DFT results

Within PET-OMAD-S (machine-learned potential), InGa3As2P2 in Pm is found to have an enthalpy of formation of -0.29 eV/atom. Within r2SCAN+rVV10, β-SrSi2 in I41/amd (remark: doubtful: it includes the strain energy of another functional's geometry) is found to have an enthalpy of formation of -0.43 eV/atom. Experiment gives it a formation enthalpy of -120.9 kJ/mol (298 K, Knudsen effusion mass spectrometry and weight loss). Cd2MnNiO4 in P3m1, No. 156 ((2,2) superlattice) was studied in LDA (remark: not the ground state), where its enthalpy of formation equals -0.99 eV/atom. TaNbPb2S4 in P-3m1 (2 + 2 superlattice) was studied in PBEsol, where its enthalpy of formation equals -0.97 eV/atom. NiWNb2Mo4 in P4/mmm, No. 123 ((1,1) superlattice) was studied in RPBE (remark: doubtful: it includes the strain energy of another functional's geometry), where its enthalpy of formation equals 0.07 eV/atom. Within SevenNet-l3i5 (machine-learned potential), Hf2N in P42/mnm is found to have an enthalpy of formation of -1.28 eV/atom. Within PBE, NbWAlC in P63mc, No. 186 (remark: doubtful: it includes the strain energy of another functional's geometry) is found to have an enthalpy of formation of -0.31 eV/atom. Ga2AlAs2Sb in Imm2, No. 44 was studied in PET-OMat-S (machine-learned potential), where its enthalpy of formation equals -0.27 eV/atom. Within LDA, a sheet of WS2 is found to have an enthalpy of formation of -1.00 eV/atom. WMoSe4 in P-6m2, No. 187 was studied in PBE (remark: doubtful: it includes the strain energy of another functional's geometry), where its enthalpy of formation equals -0.59 eV/atom. Cd3ZnS2TeSe in Pm, No. 6 ((2,2) superlattice) was studied in PET-MAD-S 1.6 (machine-learned potential), where its enthalpy of formation equals -0.72 eV/atom. Within LDA, InScGaAlO6 in R3, No. 146 ((1,1) superlattice) is found to have an enthalpy of formation of -2.86 eV/atom. Within PBEsol+D3(BJ), K4Cl2IBr in P2/m (1 + 1 superlattice) is found to have an enthalpy of formation of -2.01 eV/atom. Within PBE, Mg2TeSe in P4/mmm (3 + 3 superlattice) is found to have an enthalpy of formation of -0.99 eV/atom. Within r2SCAN, Ti2MoWSe8 in P-6m2, No. 187 ((1,1) superlattice) (remark: doubtful: it includes the strain energy of another functional's geometry) is found to have an enthalpy of formation of -0.90 eV/atom. Within r2SCAN+rVV10, HfZrTi2N4 in Cm (1 + 1 superlattice) (remark: doubtful: it includes the strain energy of another functional's geometry) is found to have an enthalpy of formation of -2.03 eV/atom.